DFT results

crystal  space group  case  method  volume per atom [Å³/atom]  experiment
monoclinic CaGa4O7  C2/c  -  r2SCAN meta-GGA  13.7  volume 13.36 Å³/atom (diffraction)
trigonal Ir2Co7Ni  P3m1  pressure: 20 GPa  SevenNet-l3i5 (machine-learned potential)  11.0  -
Pb5SnZnSe7  R3m  -  r2SCAN meta-GGA  27.8  -
hexagonal NaScTe2  P63/mmc  -  PET-OMAD-S (machine-learned potential)  28.4  -
rhombohedral BaGa2GeO6  R3  33% unlike-species pairs, R3 ordering  MACE-MPA-0 (machine-learned potential)  15.0  -
monoclinic ordered As2S1.5Te1.5  Cm  -  PET-OMat-S+D3(BJ) (machine-learned potential)  23.9  -
monoclinic HfWO5  Pm  -  PET-OMat-S (machine-learned potential)  13.3  -
cubic Pd3In7  Im-3m  [001] axis strained uniaxially by +2.4%  MACE-MPA-0 (machine-learned potential)  22.4  -
AgCuPS4  I-4  -0.75% biaxial strain in the (001) plane  MACE-MPA-0 (machine-learned potential)  22.0  -
tetragonal ordered Ba3Si0.5Ge0.5O  I-42m  [110] axis strained uniaxially by +1.5%  PET-OMat-S (machine-learned potential)  32.1  -
monoclinic AgTaI6  C2/m  -  rev-vdW-DF2  36.3  -
tetragonal Ni6CuAgGa4  I4/mmm  +3% isotropic strain within the (100) plane  HSE06 hybrid DFT  12.6  -
Ag6ZnGa  P4/mmm  -  PBEsol+D3(BJ)  15.5  -
monoclinic ordered BaIrAl3.5In0.5  P2/m  -  MACE-MPA-0 (machine-learned potential)  22.5  -
monoclinic Pb3SnTe3S  Cm  -  r2SCAN meta-GGA  32.7  -
monoclinic TaNiSi3  P2/m  -  GGA-PBEsol  14.0  -
TiCuNiGa  F-43m  -  PET-OMat-S (machine-learned potential)  13.1  -
orthorhombic HgScAu  Cmcm  -  MACE-MPA-0 (machine-learned potential)  20.5  -
tetragonal ThSe2  P4/nmm  -  r2SCAN meta-GGA  26.4  ThSe2 (Pnma): volume 25.41 Å³/atom (diffraction)
orthorhombic CsCoS2  Immm  -2.25% isotropic strain within the (100) plane  GGA-PBEsol  24.9  -
Pd5Ag  C2/m  -  PET-OMat-S (machine-learned potential)  15.7  -
tetragonal Ca5Bi2O2  P4/mmm  +2.4% isotropic strain within the (001) plane  SOGGA11  26.7  -
orthorhombic ordered Cd0.25Mg0.75S0.75Se0.25  Amm2  -  LAK  24.5  -
LiNbO3-type MgTiO3  -  +2% isotropic strain within the (0001) plane  rigid-ion Morse (force field)  10.6  unstrained MgTiO3 (R-3): volume 10.26 Å³/atom (diffraction)
MoPt2-type VNi2  -  +1.2% isotropic strain within the (001) plane  PET-OMAD-S (machine-learned potential)  11.2  unstrained VNi2 (Immm): volume 11.57 Å³/atom (diffraction)
orthorhombic LaHfNO2  Imma  pressure: 2.5 GPa  PET-OMat-S+D3(BJ) (machine-learned potential)  13.6  -
tetragonal Fe5Pt3  P4/mmm  -  EAM (force field)  12.3  -
monoclinic Nb6W  C2/m  -  GFN1-xTB (tight binding)  18.4  -
Mg3Cd2HgSe6  P3m1  -  GGA-PBEsol  27.3  -
orthorhombic Au3Cu  Pmmn  -  EAM (force field)  15.8  Au3Cu (Pm-3m): volume 15.58 Å³/atom (diffraction)
Zn3STe2  C222  C222 order  PET-OMat-S (machine-learned potential)  23.6  -
Pb2FeBiO6  Fm-3m  -  r2SCAN meta-GGA  13.5  -